{"compound": "CdCl2-type cobaltous chloride", "space_group": "No. 166", "method": "BLYP", "remark": "it relaxed far from the starting structure", "average volume per atom [A^3/atom]": 38, "lab value": "volume = 21.09 Å³/atom (diffraction)"}
{"compound": "KAl₃S₂O₁₄H₆", "space_group": "No. 166", "method": "PBE+D3", "theoretical direct band gap [eV]": 6.14}
{"compound": "Ca3Cr2Si3O12", "space_group": "Ia-3d", "method": "MS2", "formation enthalpy [eV/atom]": -2.9, "lab value": "formation enthalpy = -3.1272 eV/atom (uvarovite, 298 K)"}
{"compound": "SnVFe₂", "space_group": "No. 225", "method": "PBEsol", "average volume per atom [A^3/atom]": 13, "lab value": "volume = 13.23 Å³/atom (diffraction)"}
{"compound": "KZn₄B₃O₉", "space_group": "No. 13", "system": "on the r2SCAN structure", "method": "LC-ωPBE", "theoretical E_g [eV]": 10.4}
{"compound": "fluorite cadmium difluoride", "method": "LDA", "static ε_r": 8, "lab value": "static permittivity = 8.33 (300 K, 100 kHz to 10 MHz)"}
{"compound": "pyrite ferrous disulfide", "space_group": "No. 205", "method": "B3LYP", "spin moment of iron [Bohr magnetons]": 0.00}
{"compound": "metallic silver", "space_group": "No. 225", "method": "rev-vdW-DF2", "longitudinal elastic wave velocity [km/s]": 3.73, "transverse sound velocity v_t [km/s]": 1.71, "Debye temperature [K]": 219, "lab value": "longitudinal speed of sound = 3.83 km/s, transverse speed of sound = 1.61 km/s (polycrystal, 295 K), Debye temperature = 215 K (representative value)"}